First-principles data

Within DFT-LDA, NpSb2 (Cmce, No. 64) is found to have a net magnetization of 1.23 Bohr magnetons per atom. Within HSEsol, Co6RhPt3 (P3m1, No. 156) is found to have a density of states within about 0.2 eV of the Fermi energy of 0.394 states/eV per atom, a spin polarization ratio near the Fermi energy of -26.10 % and a maximum local spin moment of 2.241 μB. Ga4AgCu3Pt8 (Immm, No. 71) (at 2.5 GPa) was studied in DFT (r2SCAN), where its cell volume per atom equals 14.1 A^3/atom. Within hybrid DFT (HSE06), ilmenite-type ZnTiO3 (R-3) (+3% biaxial strain in the (0001) plane, other dimensions held) is found to have a calculated energy gap of 4.73 eV. When unstrained ZnTiO3 (R-3) is measured, the band gap is 3.1 eV. Within DFT (r2SCAN), Co6MoNb (P4/mmm, No. 123) is found to have a formation energy per atom of 0.08 eV per atom. Within mBJ, Al3CuAs2Se2 (P-4m2, No. 115) is found to have a calculated E_g (direct) of 1.581 eV. Within DFT (r2SCAN), WNaF6 (Fm-3m, No. 225) (remark: doubtful: a missing or small moment may come from starting with too little spin, or none) is found to have a formation energy per atom of -2.82 eV per atom. Experimentally, WNaF6 (phase not stated) has a formation enthalpy of -2211 kJ/mol (single crystal). Within vdW-DF3-opt2, Hf2Zr2RuRh3 (P1) (remark: doubtful: it includes the strain energy of another functional's geometry) is found to have an energy difference ΔE with respect to the Amm2 arrangement having 40% dissimilar-atom pairs of 25.27 meV/atom. anti-K2NiF4-type Bi2Ca4O (+1.5% uniaxial strain along [100]) was studied in DFT (r2SCAN), where its cell volume per atom equals 26.8 A^3/atom. Within SCAN, VTaFe4 (F-43m) (remark: doubtful: it includes the strain energy of another functional's geometry) is found to have a formation energy per atom of -0.04 eV per atom. Within hybrid DFT (HSE06), W4Nb (I4/m, No. 87) is found to have a calculated energy gap of 0.00 eV. Within OFR2, PtIrBaO6 (P312, No. 149) (+1% biaxial strain in the (0001) plane, other dimensions held) is found to have a net magnetization of 0.30 Bohr magnetons per atom. GaIr (P6_3/mmc, No. 194) was studied in hybrid DFT (HSE06), where its cell volume per atom equals 15.8 A^3/atom. As measured, GaIr (Pm-3m) has a volume of 13.55 Å³/atom (diffraction). Within DFT (r2SCAN), Co4IrZr (F-43m, No. 216) is found to have a net magnetization of 1.20 Bohr magnetons per atom. V2Mg3Se8 (R-3m, No. 166) was studied in DFT (r2SCAN), where its cell volume per atom equals 25.3 A^3/atom. Within SCAN, YIn3Sc2Sb6 (P3m1, No. 156) is found to have a density of states within about 0.4 eV of the Fermi energy of 0.445 states/eV per atom.